Computed values

## triclinic BaPd(IO3)4 [P1]
r2SCAN0 results
computed VBM–CBM gap: 5.0 eV
measured: band gap 1.97 eV (UV-vis diffuse reflectance)

## galaxite (MnAl2O4)
PBE0 results
computed VBM–CBM gap: 5.3 eV

## monoclinic BaCuB2O5 [C2]
HSE06+D3 results
computed VBM–CBM gap: 4.0 eV

## β-BeI2
HSE results
remark: it relaxed far from the starting structure
computed VBM–CBM gap: 5.2 eV

## orthorhombic K2O2 [Cmce]
r2SCANh results
computed VBM–CBM gap: 3.8 eV

## antifluorite Rb2S
r²SCAN results
computed VBM–CBM gap: 2.4 eV

## alpha-MoO3
optB88-vdW results
computed VBM–CBM gap: 1.8 eV
measured: band gap 3.0 eV (orthorhombic layered)

## half-Heusler TiNiSb, with r2SCAN cell and atomic positions
r2SCAN+DMFT at 600 K with a fixed double counting, paramagnetic results
computed VBM–CBM gap: 0.0 eV

## high-temperature GeS2, lattice parameters and atomic positions from r2SCAN+rVV10
B3LYP results
remark: it relaxed far from the starting structure
computed VBM–CBM gap: 3.8 eV
measured: GeS2 (phase not stated): band gap 3.4 eV

## bismuthinite (Bi2S3) [Pnma]
r²SCAN results
computed VBM–CBM gap: 1.7 eV
measured: band gap 1.3 eV (orthorhombic)

## tetragonal Bi2O2Se [I4/mmm]
HSE06, corrected for spin-orbit coupling results
computed VBM–CBM gap: 0.9 eV

## orthorhombic La4FeSb2Se10 [Pbcm]
BLYP results
computed VBM–CBM gap: 0.1 eV